Calculated properties

[r²SCAN] Al4Pd2Hf3 (C2/m): EFG V_zz (Pd) = 3.05 ×10²¹ V/m², asymmetry parameter of the electric field gradient at Pd = 0.56, Pd quadrupolar coupling magnitude = 48.7 MHz, highest NQR transition frequency for Pd = 13.9 MHz
[r²SCAN] SnPt6Ba2P (C2/m): formation energy = -0.79 eV/atom
[r2SCAN+rVV10] InBi2Tl3S6 (C2/m): volume = 25.8 A^3/atom
[r²SCAN] Pt2RhFe (P4/mmm): average Bader volume per Fe atom = 9.6 Å³, average Bader volume per Rh atom = 14.3 Å³, average Bader volume per Pt atom = 16.6 Å³
[r²SCAN] geversite (platinum diantimonide): imaginary part of the dielectric constant due to interband transitions at 0.5 eV = 6.5, imaginary part of the dielectric constant due to interband transitions at 0.75 eV = 8.0, imaginary part of the dielectric constant due to interband transitions at 1 eV = 20, imaginary part of the dielectric constant due to interband transitions at 1.25 eV = 16, imaginary part of the dielectric constant due to interband transitions at 1.5 eV = 19, imaginary part of the dielectric constant due to interband transitions at 2 eV = 32
[r²SCAN] Zn5Rh4Ni (P4/mmm): imaginary part of the dielectric constant due to interband transitions at 0.5 eV = 65, imaginary part of the dielectric constant due to interband transitions at 0.75 eV = 27, imaginary part of the dielectric constant due to interband transitions at 1 eV = 18, imaginary part of the dielectric constant due to interband transitions at 1.25 eV = 15, imaginary part of the dielectric constant due to interband transitions at 1.5 eV = 13, imaginary part of the dielectric constant due to interband transitions at 2 eV = 14
[r2SCAN+U] ScCoCa3O6 (R-3c): single-crystal elastic constant C11 = 239 GPa, single-crystal elastic constant C12 = 88.7 GPa, single-crystal elastic constant C13 = 70.0 GPa, single-crystal elastic constant C33 = 353 GPa, single-crystal elastic constant C44 = 84.6 GPa, single-crystal elastic constant C14 = 15.1 GPa
[r²SCAN] Sc6GeTe5 (C2/m): density of states at the Fermi level = 0.64 per eV per atom
[r2SCAN+rVV10] SnMg3Te4 (I-42m): theoretical E_g (direct) = 1.78 eV, theoretical energy gap including spin-orbit interaction = 1.08 eV
[r2SCAN+rVV10] orthorhombic copper germanate: average Bader volume per Cu atom = 10.2 Å³, average Bader volume per Ge atom = 7.6 Å³, average Bader volume per O atom = 13.5 Å³
[r²SCAN] PdRhCa2 (P4/mmm): imaginary part of the dielectric constant due to interband transitions at 3 eV = 4.9, imaginary part of the dielectric constant due to interband transitions at 5 eV = 4.5
[r2SCAN+rVV10 shifted to the HSE06 gap] CaAg6Cl8 (P-3): optical absorption edge at 1 μm⁻¹ (direct transitions only) = 3.54 eV, theoretical absorption onset relative to the band gap = 0.33 eV, optical absorption edge at 10 μm⁻¹ (direct transitions only) = 4.97 eV, α_dir(589 nm) = 0.00 per μm, limiting efficiency of a 0.5-micrometre-thick solar cell based on the direct absorption spectrum = 1.0 %
[r²SCAN] Zn5Sc4Y (P4/mmm): formation energy = -0.40 eV/atom
[r²SCAN] Al2Ga2MgLa (P-3m1): abs. cross section per particle volume (small sphere in water, 400–700 nm) = 13 μm²/μm³, abs. cross section per particle volume (small sphere in water, 700–1350 nm) = 3.7 μm²/μm³
[r2SCAN+U] Cu5Mn2P4O18H2 (P-1): volume = 10.6 A^3/atom [lab value: volume 10.56 Å³/atom (diffraction)]
[r2SCAN shifted to the HSE06 gap] scheelite-type barium molybdate: optical absorption edge at 1 μm⁻¹ (direct transitions only) = 5.69 eV, theoretical absorption onset relative to the band gap = 0.10 eV, optical absorption edge at 10 μm⁻¹ (direct transitions only) = 5.82 eV, α_dir(589 nm) = 0.00 per μm, limiting efficiency of a 0.5-micrometre-thick solar cell based on the direct absorption spectrum = 0.0 %